Simulation summary

Mo<sub>2</sub>S<sub>7</sub>SeTa<sub>2</sub> in P3m1, No. 156, Va<sub>Mo</sub><sup>0</sup> center (site 1 of 2), cell size N<sub>atoms</sub> = 36 by rev-vdW-DF2 → average DOS within approximately ±0.4 eV of the Fermi level 0.398 states/eV per atom
GaI<sub>3</sub>O<sub>9</sub> in P6<sub>3</sub>, No. 173 by r²SCAN+D3(BJ)-ATM (remark: doubtful) → hole effective mass m<sub>h</sub>* harmonically averaged over directions 4.495 m_e
GeO<sub>8</sub>SiZr<sub>2</sub> in I-4, No. 82 by PBEsol → volume per atom 10.1 Å³ per atom
CaHfO<sub>2</sub>Te in I4mm, No. 107 by PBE → cell length a 3.786 angstrom, unit-cell parameter c 12.49 angstrom, crystal density 7.016 g/cm^3, mean nearest-neighbour (NN) spacing 2.375 angstrom, minimum interatomic distance 2.081 angstrom
HfN<sub>4</sub>Ti<sub>3</sub> in P4/mmm, No. 123, (110) surface plane, 4.3-Å-thick slab by PBE → mean nearest-neighbour (NN) spacing 2.076 angstrom, film thickness t from the outermost nuclear positions 2.308 angstrom, minimum interatomic distance 2.027 angstrom
S<sub>2</sub>W in P6<sub>3</sub>/mmc, No. 194, 2D slab, layer count 3 by optB88-vdW → ionization potential (IP) 5.35 eV; vs measured: S2W (R3m): ionisation energy = 5.74 eV (film, 1 layer)
AlMn<sub>3</sub>Zn<sub>2</sub> in P4/mmm, No. 123 by AM05 (remark: doubtful: it includes the strain energy of another functional's geometry) → ΔH<sub>f</sub> 0.01 eV atom⁻¹
As<sub>2</sub>Hf<sub>12</sub>S<sub>19</sub>Se<sub>3</sub> in R3, No. 146, mid pair by r²SCAN+rVV10 (remark: doubtful: it includes the strain energy of another functional's geometry) → binding energy E<sub>b</sub> of the defect pair (negative for attraction) -0.118 eV